ZnLiKSe2 (I-4m2) was studied in PET-OMAD-S (machine-learned potential), where its bulk elastic modulus equals 28 GPa.
SrIrCuZn (R3m) was studied in r²SCAN (remark: doubtful), where its unscreened plasma frequency along c equals 2.518 eV and its ρ_0 × λ (∥ c) equals 44.38 10⁻¹⁶ Ω m².
Within r²SCAN, CuTa2 (I4/mmm) (at the lattice parameters of Ta2Pt) is found to have a lowest zone-centre optic mode frequency (negative when imaginary) of 88.32 cm⁻¹.
Al2CuIr (Fm-3m) was studied in PBEsol, where its lowest zone-centre optic mode frequency (negative when imaginary) equals 119.6 cm⁻¹, its dimensionless electron–phonon coupling λ_el-ph equals 0.651 and its 300 K electron mean free path equals 8.870 nm.
Mn3HgS2Te2 (R3m) was studied in r²SCAN (remark: not the ground state), where its crystallographic density D_x equals 5.135 g/cm³, its mean nearest-neighbor separation equals 2.560 Å, its lattice constant a equals 4.279 Å and its average Mn-site bond length (4 nearest neighbors) equals 2.580 Å.
K2HfWO6 (Fm-3m) was studied in r²SCAN, where its E_form equals -2.79 eV/atom.
ZrHfO4 (Cmmm) was studied in revM06, where its calculated bandgap energy equals 7.39 eV.
GaMgBa (P4/nmm) was studied in AM05, where its E_form equals -0.30 eV/atom.
In5Ge (Cmmm) (on the lattice of In5Sn) was studied in HSE06, where its electronic DOS in a window of about ±0.2 eV centered on the Fermi energy equals 0.423 states/eV per atom.
Within PBEsol, Pb5Sn3O12 (P1) is found to have a transverse sound velocity v_t of the polycrystalline aggregate of 2.168 km/s and a Debye temperature derived from elastic moduli of 293.9 K.
TaMo3 (Immm) (+1.5% shear strain between [010] and [001]) was studied in r²SCAN, where its calculated bandgap energy equals 0.00 eV.
MnP-type PdSi was studied in r²SCAN, where its d_max from Si to its first coordination shell equals 2.756 Å.
Within HSE06, Ca2NH (P-3m1) is found to have a lattice constant a of 3.497 Å, a lattice parameter c of 6.168 Å, a crystallographic density D_x of 2.420 g/cm³ and a mean nearest-neighbor separation of 2.467 Å.
AlCu4Sc (F-43m) was studied in r²SCAN, where its E_form equals -0.32 eV/atom.
Within r2SCAN+rVV10, SnHfS2Te2 (P3m1) (remark: without LO-TO splitting) is found to have a highest optical phonon frequency at Γ of 298 cm⁻¹.
Na3Ag3Sb2 (R-3m) was studied in HSE06, where its lattice constant a equals 5.774 Å, its lattice parameter c equals 22.02 Å, its crystallographic density D_x equals 4.983 g/cm³, its mean nearest-neighbor separation equals 2.969 Å, its shortest center-to-vertex distance in the Sb coordination polyhedron equals 2.735 Å and its d_max from Sb to its first coordination shell equals 2.735 Å.
PdSrO3 (P6322) was studied in SG4 (remark: doubtful), where its electron effective mass m* equals 2.19 m_0.
Within GAM, Cd4Hg2SeTe5 (P3m1) is found to have a bulk elastic modulus of 29 GPa.
When LiO (P63/mmc) is measured, the highest zone-centre phonon is 790 cm⁻¹ (powder, Raman). LiO (Pnma) was studied in PBEsol (remark: without LO-TO splitting), where its highest optical phonon frequency at Γ equals 876 cm⁻¹.
Within mBEEF, Ru3Ta (P63/mmc) is found to have an electronic DOS in a window of about ±0.2 eV centered on the Fermi energy of 1.190 states/eV per atom.
Within PET-OMAD-S (machine-learned potential), SiC (P3m1) (-3% strain applied along the [11-20] axis) is found to have a lowest zone-centre optic mode frequency (negative when imaginary) of 158.2 cm⁻¹.
PdZr2Ge (P4/mmm) was studied in rev-vdW-DF2, where its V/N equals 18.5 Å³ per atom.
Experiment gives GaTe0.5Se0.5 (alloy, monoclinic, C2/m) a band gap of 1.8 eV (nanostructure, photoluminescence). Ga2TeSe (P-6m2) (+1.2% strain applied along the [11-20] axis) was studied in HSE06+D3, where its calculated bandgap energy equals 0.89 eV.
Within HSE06+D3(BJ), NbMoVS6 (Cm) (+2% equibiaxial strain in (001)) (remark: doubtful) is found to have a calculated bandgap energy of 0.27 eV.
Within HSE06, AlPd2LaMg (I-4m2) (remark: without LO-TO splitting) is found to have a highest optical phonon frequency at Γ of 295 cm⁻¹.
AlGa2BSb4 (P3m1) (-1% equibiaxial strain in (0001)) was studied in OFR2, where its V/N equals 25.5 Å³ per atom.
Within PBEsol, Ag2H6As2IBr (Pm) (remark: doubtful) is found to have a hole eff. mass (directional harmonic avg.) of 1.190 m_0.
Within r2SCAN+D3(BJ)-ATM+SOC, AlNb2Ti (P42/mmc) is found to have a calculated bandgap energy of 0.00 eV.
Within HSE06, LiAu2Si (Fm-3m) is found to have an electronic DOS in a window of about ±0.2 eV centered on the Fermi energy of 0.212 states/eV per atom, an average band velocity magnitude at E_F of 12.28 10⁵ m/s, a Voigt–Reuss–Hill shear modulus of 32.21 GPa, a polycrystalline Young's modulus (Hill) of 87.53 GPa, a second-order elastic constant C11 of 123.8 GPa and a second-order elastic constant C12 of 92.92 GPa.
Within optB88-vdW, Mo2WNb (Imm2) is found to have an electronic DOS in a window of about ±0.2 eV centered on the Fermi energy of 0.493 states/eV per atom and an average band velocity magnitude at E_F of 7.307 10⁵ m/s.
RuSr2H6 (Fm-3m) (+1% equibiaxial strain in (001)) was studied in mBEEF, where its calculated direct gap E_g,dir equals 2.940 eV.
In the lab, Bi2Se3 (R-3m) shows a static permittivity of 113 (in the basal plane). Within PBEsol, Bi2Se3 (P21/m) (remark: doubtful) is found to have a static relative permittivity of 51.6.